Ga₅NAs₄ (#119) / HSE06 / computed smallest direct gap: 0.692 eV / hole mass (harmonic mean over directions): 0.131 m_e
NbB₂ (#166) / RPA@r2SCAN / energy of formation: -0.27 eV/atom; vs expt.: NbB2 (P6/mmm): formation enthalpy = -247 kJ/mol (298 K, oxygen bomb calorimetry)
Pt₂TeSSe₂ (#12) / r2SCAN+D3(BJ) / volume: 22.1 Å³/atom
NaLi₂Zr₃Rh₃Sn₃ (#44) / r2SCAN+rVV10+SOC / volume: 17.0 Å³/atom
CaLaS2 (R-3m), on the lattice of CaYS2 / HSE06 / density of states within about 0.2 eV of the Fermi level: 0.285 states/eV per atom / mean Fermi velocity: 7.243 10⁵ m/s
Ba₄O₃ (#215) / r2SCAN / hole mass (harmonic mean over directions): 0.498 m_e
Mg₃PdGa₂Al₃ (#189) / SevenNet-0 (machine-learned potential) / shear modulus (Hill average): 13.73 GPa / Young's modulus (Hill average): 38.58 GPa / elastic constant C11: 87.89 GPa / elastic constant C12: 58.04 GPa / elastic constant C13: 58.85 GPa / elastic constant C33: 83.58 GPa
ordered Mg₀.₈Hg₀.₂O (#87) / PBEsol / energy of formation: -2.17 eV/atom
CoV (#123) / SOGGA / density of states within about 0.4 eV of the Fermi level: 1.173 states/eV per atom
BaCaZn (#123) / PBEsol / bulk modulus: 20 GPa
YTaN₂ (#166) / RPA@r2SCAN / energy of formation: -1.49 eV/atom
TiAlN₂ (#141) / PBEsol / energy of formation: -1.51 eV/atom